Calculated properties

PaOBr (space group R$\bar{3}$m) by r2SCAN+rVV10 → volume 22.2 Å³/atom
C$_{3}$H$_{3}$N$_{3}$O$_{2}$ (space group P2$_{1}$/c) by r2SCAN+rVV10 → volume 9.4 Å³/atom; vs measured: volume = 9.93 Å³/atom (110 K, diffraction)
Sr2MnO3S (space group P4/nmm) by r²SCAN → volume 15.0 Å³/atom
Li$_{2}$EuMg$_{2}$Ge$_{2}$ (space group R$\bar{3}$m) by r²SCAN → volume 20.6 Å³/atom